* (101) Sn₄Fe surface (#124), 4.2 Å film: DFT (PBEsol) density of states within about 0.2 eV of the Fermi level 0.662 states/eV per atom, spin polarisation near the Fermi level -34.72 %, largest spin moment on one atom 1.735 μB
* (001) Al₅Ru₆P surface (#71), 18.8 Å film: hybrid DFT (HSE06) density of states within about 0.2 eV of the Fermi level 0.438 states/eV per atom
* Cu₃Pd₄V (#51), chromium substitutional on vanadium (Cr_V), 1 in 4: DFT (PBEsol) (remark: doubtful) substitution energy 0.64 eV
* Sn3Si5C6Ge2 (P1), Pb substituting for Si (site 5 of 5), 1 in 10: DFT (LDA) (remark: doubtful: the cells may differ in a second way, such as a distortion that only some of them made, so their differences needn't come from the stated change) density of states within about 0.4 eV of the Fermi level 0.114 states/eV per atom
* TiHf₂GeO₈ (#10), lanthanum substitutional on hafnium (La_Hf), 1 in 4: DFT (LDA) calculated gap between filled and empty levels 0.653 eV
* Al₄PN₃ (#221): DFT (PBEsol) bulk modulus 190 GPa
* (110) Zn₃NiZr₄ surface (#123), 6.9 Å film: hybrid DFT (HSE06) density of states within about 0.2 eV of the Fermi level 0.725 states/eV per atom
* Nb2VCr (C2): DFT (PBEsol) density 8.078 g/cm³, mean distance to the nearest neighbour 2.585 Å, mean distance from V to its 14 nearest neighbours 2.862 Å, mean distance from Nb to its 14 nearest neighbours 2.864 Å
* (010) InSrClBr₂ surface (#11), 11.8 Å film: HSE12+SOC ionization energy 6.33 eV
* V2W7 (P-3m1), Re substituting for W (next to 1 V and 7 W), 1 in 28: DFT (r2SCAN) density of states within about 0.4 eV of the Fermi level 0.406 states/eV per atom
* CdSn2I6 (C2/m), sheet, 1 layer: r²SCAN+D3(BJ) cleavage energy 0.18 J/m²
* ZIS (#186), freestanding sheet, 2 layers: hybrid DFT (HSE06) (remark: doubtful: the k-points may have missed a band edge, or a crossing of bands) calculated band gap 0.21 eV; vs lab value: ZnIn2S4 (hexagonal layered, P63mc): band gap = 2.88 eV (few layers, 20 layers, optical absorption)
* NiCo₃Se₄S₄ (#12): r²SCAN+rVV10 density 5.721 g/cm³, mean distance to the nearest neighbour 2.268 Å, lattice constant a 9.868 Å, lattice constant b 6.756 Å, lattice constant c 7.611 Å, β of the conventional cell 129.0 °
* (110) full-Heusler SnCo₂Ti surface, 8.5 Å film: DFT (PBEsol) magnetic moment 0.17 μB per atom
* (001) RuCs₄O₄ surface (#87), 11.8 Å film: BEEF-vdW (remark: not the ground state) largest spin moment on one atom 1.317 μB
* (001) Rh₂MgSi surface (#63), 14.0 Å film: hybrid DFT (HSE06) calculated band gap 0.00 eV
* V3Cr4 (R-3), Ta substituting for V, 1 in 12: DFT (PBEsol) density of states within about 0.4 eV of the Fermi level 0.838 states/eV per atom
* 1T-platinum ditelluride, hafnium substitutional on platinum (Hf_Pt), 1 in 9: DFT (r2SCAN) density of states within about 0.4 eV of the Fermi level 0.348 states/eV per atom
* HgZn₃Cd₆Se₂Te₈ (#6): hybrid DFT (HSE06) (remark: doubtful: it includes the strain energy of another functional's geometry) energy of mixing from Cd3Hg2SeTe4 and Cd3Zn2SeTe4 in the R3m structure 0.485 meV/atom
* SrHOCl (#186), iodine substitutional on chlorine (I_Cl), 1 in 8: DFT (r2SCAN) lattice constant a 4.167 Å, lattice constant c 10.20 Å, mean distance from the doped site to its 13 nearest neighbours 3.294 Å, change in volume per atom 3.329 %
* alpha-copper(II) orthovanadate: PBEsol+U largest spin moment on one atom 0.685 μB
* (110) Bi₂In₆Au surface (#10), 7.6 Å film: DFT (PBEsol) density of states within about 0.2 eV of the Fermi level 0.424 states/eV per atom
* HfZrAsP (R3m), (11-20) surface, 7.3 Å film: DFT (r2SCAN) mean distance to the nearest neighbour 2.530 Å, distance between the film's outermost nuclei 5.930 Å, shortest distance between two atoms 2.420 Å
* TaRbSBr₄ (#5), neutral oxygen interstitial (Oᵢ), 28-atom cell: r²SCAN+D3(BJ) largest shift of a host atom 1.123 Å